Simulation summary

With HSE06, we obtain for the (101) surface plane of Ag9Cu (P4/mmm, No. 123) (8.5 Å film) a N(E) within ~0.2 eV of EF of 0.249 states/eV per atom.
With HSE06, we obtain for a neutral cobalt-on-iridium antisite defect (Co_Ir) in ZrIrCo4 (F-43m, No. 216) (24-atom cell) a N(E) within ~0.4 eV of EF of 0.472 states/eV per atom, an electron spin polarization in an energy window around EF of -12.86 %, a net spin magnetic moment per cell of 31.8 μ_B and a largest local spin magnetic moment μ_spin of 2.077 μ_B.
With r2SCAN+D3(BJ), we obtain for a neutral palladium vacancy (V_Pd) in KNaPdS2 (Cmc21, No. 36) (50-atom cell, from the pure elements) an E_form of 3.16 eV.
Calculations on substitutional selenium on the oxygen site (Se_O) in sinoite (Si2N2O) (1 in 12) with HSE06 yield a computed maximum gap around the Fermi energy of 5.970 eV and a computed gap between the highest occupied and lowest unoccupied levels of 5.970 eV.
With HSE06, we obtain for MgLa3Y2 (P4/mmm, No. 123) a computed band gap Eg of 0.00 eV.
Calculations on the (001) surface of NbSn2 (I4/mmm) (4.6 Å film) with HSE06 yield a computed band gap Eg of 0.00 eV. Experimentally, bulk NbSn2 (Fddd) has a band gap of 0 eV (a metal, no gap).
Calculations on ZrCoSi (Cmcm, No. 63) with BEEF-vdW yield a N(E) within ~0.4 eV of EF of 0.621 states/eV per atom.
Calculations on a neutral nickel vacancy (V_Ni) in ZrNi4Ga (F-43m, No. 216) (24-atom cell) with r²SCAN yield a N(E) within ~0.4 eV of EF of 0.784 states/eV per atom.
Calculations on substitutional cadmium on the silver site (Cd_Ag) in Pd2Au5Ag (Pbam, No. 55) (1 in 4) with LDA (remark: doubtful: it includes the strain energy of another functional's geometry) yield an energy of substitution of -0.82 eV.
Calculations on the (11-20) surface plane of Hf4GePN2 (P-6m2, No. 187) (8.2 Å film) with PBEsol yield a computed band gap Eg of 0.00 eV.
With BEEF-vdW, we obtain for S substituting for N (site 1 of 3) in Hf2Zr4CN5 (Pmmm) (1 in 20) a N(E) within ~0.4 eV of EF of 0.326 states/eV per atom.
Calculations on substitutional cadmium on the antimony site (Cd_Sb) in BaAuSbSe3 (P21/m, No. 11) (1 in 4) with r²SCAN yield a unit-cell parameter a of 8.350 Å, a b-axis lattice constant of 4.176 Å, a c lattice constant of 10.40 Å, a mean dopant-site bond length (CN = 5) of 2.796 Å and a relative change in mean atomic volume of 1.395 %.
With rVV10, we obtain for an atomically thin sheet of PbI2 (P3m1, No. 156) (4 layers) an ionization potential of 6.22 eV.
Calculations on a (11-20)-oriented slab of W2Al (about 13 Å thick ({110} on the underlying cubic axes), with Ge for the outermost Al) with r²SCAN yield an electron work function of 4.72 eV.
Calculations on HgCrF6 (R-3, No. 148) with revPBE0 (remark: doubtful) yield a computed maximum gap around the Fermi energy of 3.692 eV.
Calculations on substitutional gallium on the cadmium site (Ga_Cd) (next to 4 S) in CdZn3S3Se (P3m1, No. 156) (1 in 8) with HSE06 (remark: doubtful: it includes the strain energy of another functional's geometry) yield an energy of substitution of 1.26 eV.
With PBEsol, we obtain for substitutional tungsten on the tantalum site (W_Ta) (next to 4 As and 2 P) in Ta3Nb3AsP5 (P1, No. 1) (1 in 12) a unit-cell parameter a of 3.323 Å, a b-axis lattice constant of 3.336 Å, a c lattice constant of 17.16 Å, a mean dopant-site bond length (CN = 6) of 2.524 Å and a relative change in mean atomic volume of -0.320 %.
With SevenNet-l3i5 (machine-learned potential), we obtain for substitutional germanium on the arsenic site (Ge_As) (site 2 of 4) in Mn4As6S3 (R3m, No. 160) (1 in 12) an energy of substitution of -0.10 eV.
With PET-MAD-S 1.6 (machine-learned potential), we obtain for Mg6InGa5 (C2/m, No. 12) (remark: without LO-TO splitting) a top zone-centre optical mode of 254 cm-1.
Calculations on Nb2IrS6 (C2/m, No. 12) with rev-vdW-DF2 yield a V/N of 19.2 A^3/atom.
Calculations on the (100) surface of WPt2Ni (I4/mmm) (9.5 Å film) with PBEsol yield an E_surf of 2.87 J m-2.
With PBEsol, we obtain for Ta substituting for Nb (site 3 of 3) in Nb5Ru6Pt (C2/m) (1 in 10) a N(E) within ~0.4 eV of EF of 0.745 states/eV per atom.
Calculations on As substituting for S (site 1 of 4) in Li2CoGeS4 (Pc) (1 in 16) with r2SCAN+rVV10 yield a net spin magnetic moment per cell of 13 μ_B and a largest local spin magnetic moment μ_spin of 2.455 μ_B.
Calculations on an atomically thin sheet of WV3Se8 with v2-sregTM yield a N(E) within ~0.4 eV of EF of 0.404 states/eV per atom, an electron spin polarization in an energy window around EF of 10.00 % and a largest local spin magnetic moment μ_spin of 0.941 μ_B.
Calculations on V substituting for Mn in Mn2B (I4/mcm) (1 in 16) with LDA (remark: doubtful: it includes the strain energy of another functional's geometry) yield an energy of substitution of -0.26 eV.
Calculations on a neutral fluorine vacancy (V_F) in NaSrCuF6 (P312, No. 149) (27-atom cell) with r²SCAN yield a computed maximum gap around the Fermi energy of 2.655 eV and a computed gap between the highest occupied and lowest unoccupied levels of 0.476 eV.
With r²SCAN, we obtain for wolframite-type MgMoO4 (remark: doubtful) a mh* (harmonic average over directions) of 2.895 m₀.
Calculations on the (110) surface plane of L21 ScCu2Ga (8.6 Å film) with HISS yield an electron work function of 3.94 eV.
Calculations on Cd2ZnS2Te (Imm2) with HSE06 yield a computed band gap Eg of 1.41 eV.
With HSE06, we obtain for a (001)-oriented slab of RhAsTe (about 12 Å thick) a computed band gap Eg of 0.55 eV.
Calculations on the (11-20) surface of CsGeBiBr6 (P312) (7.3 Å film) with HSE06 yield a conduction band minimum below the vacuum level of 3.52 eV.
Calculations on ZrTaNbMoS8 (Pmm2, No. 25) with rVV10 (remark: doubtful: two programs disagree under rVV10) yield a N(E) within ~0.4 eV of EF of 0.492 states/eV per atom.